Simulation summary

We ran r²SCAN on Sr₂Li₂CoO₂Se₂ (I4/mmm) and found that its density of states within about 0.2 eV of the Fermi level is 0.235 states/eV per atom, its spin polarisation near the Fermi level is -76.37 % and its largest spin moment on one atom is 2.191 μB.

When Ru2Co2Ni (I4mm) is calculated with rVV10, the density of states within about 0.2 eV of the Fermi level is 1.438 states/eV per atom, the spin polarisation near the Fermi level is 0.01 % and the largest spin moment on one atom is 0.513 μB.

When Ba3BiAs4 (Immm) is calculated with r²SCAN (remark: doubtful), the density of states within about 0.2 eV of the Fermi level is 0.325 states/eV per atom.

We ran vdW-DF on cubic Laves phase NbCo₂ and found that its density of states within about 0.2 eV of the Fermi level is 1.744 states/eV per atom, its shear modulus (Hill average) is 106.2 GPa, its Young's modulus (Hill average) is 274.5 GPa, its elastic constant C11 is 334.8 GPa, its elastic constant C12 is 163.1 GPa and its elastic constant C44 is 122.4 GPa. In the lab, it shows a Young's modulus of 290 GPa (nanoindentation).

When AlNi₂Cu₅ (C2/m) (at 15 GPa) is calculated with GGA-PBEsol, the density of states within about 0.2 eV of the Fermi level is 0.373 states/eV per atom.

We ran r²SCAN on Y₈ON (C2) and found that its density of states within about 0.2 eV of the Fermi level is 1.305 states/eV per atom.

When RuNiAl₂ (P4/mmm) is calculated with r²SCAN, the density of states within about 0.2 eV of the Fermi level is 0.338 states/eV per atom and the mean Fermi velocity is 5.425 10⁵ m/s.

When NdCuAl (P6̄2m) is calculated with r²SCAN, the density of states within about 0.2 eV of the Fermi level is 1.061 states/eV per atom, the spin polarisation near the Fermi level is 58.58 % and the largest spin moment on one atom is 2.877 μB.

We ran HSE06+D3(BJ) on NbW₂S₃Te₃ (Cm) (-1.2% biaxial strain in the (100) plane) and found that its density of states within about 0.2 eV of the Fermi level is 0.309 states/eV per atom.

When HfFe₂ (Fd3̄m) is calculated with GGA-PBEsol, the density of states within about 0.2 eV of the Fermi level is 0.818 states/eV per atom, the spin polarisation near the Fermi level is -6.24 % and the largest spin moment on one atom is 1.723 μB.

We ran HSE on Os₃Ge (P6₃/mmc) and found that its density of states within about 0.2 eV of the Fermi level is 0.811 states/eV per atom.

When TaSe₂ (R3̄m) (+0.8% uniaxial strain along [1-100]) is calculated with HSE06+D3(BJ), the density of states within about 0.2 eV of the Fermi level is 0.433 states/eV per atom and the mean Fermi velocity is 6.176 10⁵ m/s.

When Fe₄Pt₃Pd (C2/m) is calculated with r²SCAN, the density of states within about 0.2 eV of the Fermi level is 0.603 states/eV per atom, the spin polarisation near the Fermi level is -57.92 % and the largest spin moment on one atom is 3.320 μB.

We ran HSE on Gd₂Cu₂In (P4/mbm) and found that its density of states within about 0.2 eV of the Fermi level is 0.420 states/eV per atom and its largest spin moment on one atom is 7.266 μB. Measurements on it find an ordered moment of 7 μB (for Gd, 2 K, saturation magnetisation per Gd).

We ran r2SCAN+SOC on La₃Cu₂Sn₄ (C2/m) and found that its density of states within about 0.2 eV of the Fermi level is 0.428 states/eV per atom.

We ran LDA on Mn2CoS2O4 (Cm) and found that its density of states within about 0.2 eV of the Fermi level is 0.418 states/eV per atom and its largest spin moment on one atom is 2.651 μB.

When VNi2Al (P4/mmm) is calculated with GGA-PBEsol, the density of states within about 0.2 eV of the Fermi level is 0.926 states/eV per atom and the mean Fermi velocity is 3.216 10⁵ m/s.

We ran r2SCAN+SOC on LaCuAuSn₂ (I4̄m2) and found that its density of states within about 0.2 eV of the Fermi level is 0.285 states/eV per atom.

When CaRuC (P4/nmm) (at 3 GPa) is calculated with r2SCAN+SOC, the density of states within about 0.2 eV of the Fermi level is 0.459 states/eV per atom.

We ran HSEsol on IrGe (P6₃mc) and found that its density of states within about 0.2 eV of the Fermi level is 0.333 states/eV per atom, its mean Fermi velocity is 7.981 10⁵ m/s and its energy relative to the Pnma structure is 724.7 meV/atom.

When TiMoS2Te2 (P-6m2) (+1.5% biaxial strain in the (0001) plane) is calculated with rev-vdW-DF2, the density of states within about 0.2 eV of the Fermi level is 0.661 states/eV per atom, the spin polarisation near the Fermi level is 31.52 %, the largest spin moment on one atom is 0.192 μB, the energy relative to the unstrained cell is 4.028 meV/atom and the mean in-plane stress, positive in tension is 2.177 GPa.

We ran LDA on a nanosheet of TaMoS₂Se₂ (+4% uniaxial strain along a shortest lattice vector) and found that its density of states within about 0.2 eV of the Fermi level is 0.520 states/eV per atom.

We ran GGA-PBEsol on Mo₆AlSi (P4/mmm) (on the lattice of Fe6AlSi) and found that its density of states within about 0.2 eV of the Fermi level is 0.645 states/eV per atom, its elastic constant C11 is 604.8 GPa, its elastic constant C12 is 643.3 GPa, its elastic constant C13 is 642.2 GPa, its elastic constant C33 is 605.3 GPa and its elastic constant C44 is 143.7 GPa.

We ran HSE on W₅Ni (Cmmm) and found that its density of states within about 0.2 eV of the Fermi level is 0.341 states/eV per atom.

When YCuSi (P4/nmm) is calculated with TPSS, the density of states within about 0.2 eV of the Fermi level is 0.370 states/eV per atom.

When KReBr₆ (R3̄) is calculated with SCAN, the density of states within about 0.2 eV of the Fermi level is 0.331 states/eV per atom, the spin polarisation near the Fermi level is 99.96 % and the largest spin moment on one atom is 1.698 μB.

We ran HSE on MnAl (Pm-3m) (+2.4% biaxial strain in the (001) plane) and found that its density of states within about 0.2 eV of the Fermi level is 0.297 states/eV per atom, its spin polarisation near the Fermi level is -49.85 % and its largest spin moment on one atom is 3.891 μB. In the lab, unstrained MnAl (τ, P4/mmm) shows an ordered moment of 1.94 μB (for Mn).

We ran r²SCAN on CaIrSn₂ (Cmcm) (+4.5% shear strain between [010] and [001]) and found that its density of states within about 0.2 eV of the Fermi level is 0.351 states/eV per atom, its energy relative to the unstrained cell is 6.451 meV/atom and its shear stress is 2.045 GPa.

We ran HSE on La3Au2 (I4/mmm) and found that its density of states within about 0.2 eV of the Fermi level is 0.817 states/eV per atom.

When NbMoPt6 (P4/mmm) (-1.5% biaxial strain in the (001) plane) is calculated with r²SCAN, the density of states within about 0.2 eV of the Fermi level is 0.698 states/eV per atom, the spin polarisation near the Fermi level is 72.27 % and the largest spin moment on one atom is 1.864 μB.

We ran LDA on YPt₂Sn₂ (I4/mmm) and found that its density of states within about 0.2 eV of the Fermi level is 0.527 states/eV per atom.

We ran GGA-PBEsol on LiCu₂F₆ (P321) and found that its density of states within about 0.2 eV of the Fermi level is 0.459 states/eV per atom, its spin polarisation near the Fermi level is 8.34 % and its largest spin moment on one atom is 0.324 μB.